Computed values

crystal, space group, case, method, lowest direct HSE06+G0W0 bandgap [eV], minimum direct gap minus fundamental gap (G0W0 on HSE06) [eV], measured
zinc blende indium(III) arsenide, No. 216, start: HSE06, G0W0@HSE06, 0.52, 0.00, "band gap 0.41 eV (12 K, photoluminescence)"
B1 calcium polonide, -, start: HSE06, G0W0@HSE06, 3.14, 0.23, -
Cu2BeSiTe4, I-4, start: HSE06, G0W0@HSE06, 1.84, 0.33, -
orthorhombic tin monotelluride, No. 62, start: HSE06, G0W0@HSE06, 0.87, 0.45, "SnTe (NaCl type, Fm-3m): band gap 0.18 eV (at L)"
CdIn4Sb4Se, R3m, start: HSE06, G0W0@HSE06, 0.31, 0.00, -
tetragonal CrCu2Se4, No. 111, start: HSE06, G0W0@HSE06, 0.97, 0.13, -
Ag2HgGeTe4, I-4, start: HSE06, G0W0@HSE06, 0.69, 0.00, -
trigonal zirconium diselenide, No. 164, start: HSE06, G0W0@HSE06, 1.95, 1.01, smallest direct gap 1.61 eV